Simulation summary

| formula | space group | case | method | remark | result | experimental value |
|---|---|---|---|---|---|---|
| AlCuPt2 | I4/mmm | - | GAM | - | lowest optical-branch frequency at the BZ center (negative for an imaginary mode) 110.8 1/cm | - |
| IST (In3SbTe2) | P-3m1 | - | HSE06 | - | calculated bandgap 0.00 eV | - |
| Ga2Se2Te | I41md | uniaxial [001] strain of -0.5% | HSE06 | - | calculated bandgap 2.64 eV | - |
| CdRh5 | P4/mmm | - | PBEsol | - | bulk modulus K 236 GPa | - |
| In7Pb2 | P-31m | - | PBEsol | - | DOS within ~0.4 eV of EF 0.453 states/eV per atom; highest zone-center phonon frequency of the computed cell 108.3 1/cm | - |
| Rb2Na2MgZn3P4 | Fmm2 | - | PBEsol | - | volume per atom 22.7 Å³/atom | - |
| N4VW3 | Pm | - | r2SCAN | - | DOS within ~0.2 eV of EF 0.505 states/eV per atom | - |
| GaSiSr | P-6m2 | - | r2SCAN | - | volume per atom 23.9 Å³/atom | - |
| Cd3S2Te4Zn3 | Cm | (001) biaxial strain, ε∥ = +1.5%, ε⊥ = 0 | HSE06 | without LO-TO splitting | maximum zone-center phonon frequency (no LO-TO splitting) 264 1/cm | - |
| Bi4S7Sn | P-3m1 | uniaxial [11-20] strain of -2.4% | LDA | - | strain energy 3.524 meV/atom; σ (uniaxial, tension positive) -1.948 GPa | - |
| Ruddlesden-Popper Ba2O4Zr | - | - | HSE06 | - | cell parameter a 4.187 Å; length of lattice vector c 13.42 Å; theoretical density 6.069 g/cm^3; mean NN distance 2.249 Å; longest Ba–X distance (X = first-shell neighbor) 2.964 Å | a = 4.205, c = 13.587 Å (diffraction) |
| AsAuCa | P63mc | - | PET-OMAD-S (machine-learned potential) | - | lowest optical-branch frequency at the BZ center (negative for an imaginary mode) 29.13 1/cm | - |
| beta-copper gallium oxide | - | - | PBEsol | - | cell parameter a 5.338 Å; cell parameter along the b axis 6.444 Å; length of lattice vector c 5.423 Å; theoretical density 5.884 g/cm^3; mean NN distance 1.877 Å | a = 5.46, b = 6.61, c = 5.274 Å (293 K, synchrotron powder X-ray diffraction, on the paper's own axes); CuGaO2 (R-3m): density 6.034 g/cm³ (X-ray) |
| Cs2F6FrSc | I4/m | - | PBEsol | - | static k value 11.4 | - |
| B2Nb4SSn | P-6m2 | - | HSE06 | - | volume per atom 15.1 Å³/atom | - |
| Se2Te6TiZr3 | P2/m | biaxially strained by -1% in the (001) plane | rVV10 | without LO-TO splitting | maximum zone-center phonon frequency (no LO-TO splitting) 230 1/cm | - |
| CdMgSc8Zr2 | I4/mmm | - | PET-MAD-S 1.6 (machine-learned potential) | - | Voigt–Reuss–Hill shear modulus 25.92 GPa; E_Hill 66.47 GPa; highest zone-center phonon frequency of the computed cell 258.3 1/cm; formation energy referenced to the P4/mmm phases of MgSc4Zr and CdSc4Zr -7.182 meV/atom; Hill-averaged Poisson ratio 0.282; polycrystalline P-wave velocity 4.667 km/s | - |
| IrLaScSr2 | P4/mmm | - | HSE06 | - | lowest optical-branch frequency at the BZ center (negative for an imaginary mode) 56.12 1/cm | - |
| B4CCl6O | R3m | at 1.5 GPa | rev-vdW-DF2 | - | volume per atom 19.1 Å³/atom | B4CCl6O (R3m) at ambient pressure: volume 22.69 Å³/atom (292 K, diffraction) |
| BGa2InP4 | R3m | biaxially strained by +0.5% in the (0001) plane | PBEsol | - | lowest optical-branch frequency at the BZ center (negative for an imaginary mode) 50.00 1/cm | - |
| Cd2MgSe6Zn3 | Pmm2 | - | r2SCAN | - | theoretical density 5.038 g/cm^3; mean NN distance 2.514 Å; cell parameter a 4.130 Å; cell parameter along the b axis 4.133 Å; length of lattice vector c 17.75 Å; mean bond length between the Se site and its 4 nearest neighbours 2.543 Å | - |
| Cu4InLi | F-43m | - | PBEsol | - | DOS within ~0.2 eV of EF 0.435 states/eV per atom; Voigt–Reuss–Hill shear modulus 37.67 GPa; E_Hill 101.1 GPa; elastic tensor component C11 142.9 GPa; elastic tensor component C12 87.92 GPa; elastic tensor component C44 46.55 GPa | - |
| AsGa3InP3 | R3m | biaxially strained by -0.5% in the (0001) plane | r2SCAN | - | strain energy 0.600 meV/atom; average of the two in-plane principal stresses (tension taken as positive) -0.873 GPa | - |
| In2N3Sc | P3m1 | (0001) biaxial strain, ε∥ = +2%, ε⊥ = 0 | MGGAC | - | calculated direct band gap 1.079 eV | - |
| H2HfTe | R3m | - | PET-OMAD-S (machine-learned potential) | - | Voigt–Reuss–Hill shear modulus 78.57 GPa; E_Hill 183.8 GPa; elastic tensor component C11 210.6 GPa; elastic tensor component C12 23.87 GPa; elastic tensor component C13 34.75 GPa; elastic tensor component C33 228.8 GPa | - |
| Mg2PbSe4 | I-42m | - | HSE06 | - | lowest optical-branch frequency at the BZ center (negative for an imaginary mode) 66.46 1/cm | - |
| Cl4InK2Rb | P2/m | biaxially strained by +1.5% in the (001) plane | PET-OMat-S (machine-learned potential) | - | volume per atom 34.6 Å³/atom | - |
| Ge3Si2 | R-3m | +4.5% biaxial strain in the (0001) plane, other dimensions held | CAM-B3LYP | - | calculated bandgap 2.81 eV | Si0.4Ge0.6 (alloy, amorphous): optical gap 1.53 eV (film, hydrogenated (about 10 at.% H), E04 gap (absorption 10^4 cm-1), photothermal deflection spectroscopy) |
| ordered In0.5Al0.5Sb | P-4m2 | biaxially strained by -0.8% in the (001) plane | DD-RSH-CAM | - | calculated bandgap 1.12 eV | - |
| AsBaSb | Amm2 | - | rMS-RPBEl | - | calculated bandgap 0.00 eV | - |
| MgPtPdSn | F-43m | - | HSE06 | - | DOS within ~0.2 eV of EF 0.285 states/eV per atom; average Fermi velocity 11.84 10⁵ m/s; Voigt–Reuss–Hill shear modulus 40.12 GPa; E_Hill 109.6 GPa; elastic tensor component C11 159.6 GPa; elastic tensor component C12 124.9 GPa | - |
| AsO2SZr4 | P-6m2 | - | MACE-MPA-0 (machine-learned potential) | - | elastic tensor component C44 87.93 GPa; Hill-averaged Poisson ratio 0.342; polycrystalline P-wave velocity 6.086 km/s; transverse wave speed cT in a polycrystalline solid 2.985 km/s; θD from the mean sound velocity 394.9 K | - |